{"compound": "beryllium tungstate", "space_group": "F-43m, cubic", "method": "DFT-r2SCAN", "theoretical energy gap [eV]": 5.28}
{"compound": "CaAlSiH", "space_group": "P3m1, trigonal", "method": "GLLB-SC", "theoretical energy gap [eV]": 1.06}
{"compound": "AlInP2", "space_group": "P-4m2, tetragonal", "observed": "Al0.5In0.5P (alloy, F-43m): smallest direct gap = 2.61 eV (film, 6e+17 carriers per cm³, p-type cladding layer in laser structure, photoreflectance)", "method": "HSE06@PBE", "theoretical energy gap [eV]": 2.26}
{"compound": "KNbS2", "space_group": "P6_3/mmc, hexagonal", "method": "GW (G₀W₀@PBE)", "theoretical energy gap [eV]": 1.26}
{"compound": "HgTe", "space_group": "F-43m", "system": "at 4 GPa", "observed": "HgTe (F-43m) at ambient pressure: band gap = 0.0 eV (300 K)", "method": "DFT-PBEsol", "theoretical energy gap [eV]": 0.00}
{"compound": "InGaAl2N4", "space_group": "I-42m, tetragonal", "method": "HSE06@PBE", "theoretical energy gap [eV]": 3.12}
{"compound": "GaAl2P3", "space_group": "I-4m2, tetragonal", "method": "GW (G₀W₀@PBE)", "theoretical energy gap [eV]": 2.24}
{"compound": "NiAs-type titanium arsenide", "space_group": "P6_3/mmc, hexagonal", "method": "WC+SOC", "theoretical energy gap [eV]": 0.00}
{"compound": "Cd2STe", "space_group": "P-4m2", "method": "DFT-PBEsol", "theoretical energy gap [eV]": 0.40}
{"compound": "zinc blende aluminum arsenide", "space_group": "F-43m, cubic", "system": "+1.5% biaxial strain parallel to (110)", "observed": "unstrained AlAs (F-43m): band gap = 2.16 eV (approximate)", "method": "HSE03", "theoretical energy gap [eV]": 1.84}
{"compound": "silver indium oxide", "space_group": "P6_3/mmc, hexagonal", "system": "constrained to the AgGaO2 lattice", "observed": "unstrained AgInO2 (3-layer polytype, R-3m): band gap = 2.05 eV (powder, diffuse reflectance)", "method": "r2SCAN0", "theoretical energy gap [eV]": 2.98}
{"compound": "rock salt sodium fluoride", "space_group": "Fm-3m, cubic", "observed": "band gap = 11.5 eV (approximate)", "method": "DFT-PBE", "theoretical energy gap [eV]": 6.08}
{"compound": "delafossite copper gallium oxide", "system": "+2% biaxial strain parallel to (0001), zero out-of-plane strain", "observed": "unstrained CuGaO2 (R-3m): band gap = 2.55 eV (powder, optical absorption)", "method": "DFT-PBEsol", "theoretical energy gap [eV]": 0.78}
{"compound": "NiCu", "space_group": "P4/mmm", "system": "on the lattice of IrCu", "method": "DFT-PBE", "theoretical energy gap [eV]": 0.00}
{"compound": "AlNi", "space_group": "R-3m, rhombohedral", "observed": "AlNi (CsCl structure, Pm-3m): band gap = 0 eV (metallic, no gap)", "method": "DFT-PBE", "theoretical energy gap [eV]": 0.00}
{"compound": "xenotime-type scandium phosphate", "observed": "optical gap = 7.0 eV (single crystal, excitonic)", "method": "DFT-HSE06", "theoretical energy gap [eV]": 6.79}
{"compound": "beryllium sulfate", "space_group": "I-4, tetragonal", "system": "-1.2% biaxial strain parallel to (001)", "method": "HSE06@PBE", "theoretical energy gap [eV]": 9.06}
{"compound": "rock-salt CaS", "space_group": "Fm-3m", "system": "+1.6% biaxial strain in the (001) plane", "observed": "unstrained CaS (Fm-3m): band gap = 4.4 eV", "method": "GW (G₀W₀@PBE)", "theoretical energy gap [eV]": 4.10}
{"compound": "AlBNP", "space_group": "P3m1, trigonal", "system": "+2.4% biaxial strain parallel to (0001), zero out-of-plane strain", "method": "GW (G₀W₀@PBE)", "theoretical energy gap [eV]": 2.23}
{"compound": "cadmium fluoride", "space_group": "P4_2/mnm, tetragonal", "observed": "CdF2 (cubic fluorite, Fm-3m): band gap = 8.0 eV", "method": "DFT-PBE", "theoretical energy gap [eV]": 2.85}
{"compound": "antifluorite rubidium telluride", "space_group": "Fm-3m, cubic", "observed": "Rb2Te (phase not stated): band gap = 3.3 eV", "method": "DFT (LDA)", "theoretical energy gap [eV]": 1.64}
{"compound": "AuAg2Sn", "space_group": "P3m1", "method": "DFT-PBE", "theoretical energy gap [eV]": 0.00}
{"compound": "T2-MgAl2C2", "space_group": "P-3m1, trigonal", "method": "DFT (LDA)", "theoretical energy gap [eV]": 1.72}
{"compound": "β-tin", "system": "+2.4% biaxial strain parallel to (001), zero out-of-plane strain", "observed": "unstrained Sn (I41/amd): band gap = 0 eV (a metal, no gap)", "method": "DFT-r2SCAN", "theoretical energy gap [eV]": 0.00}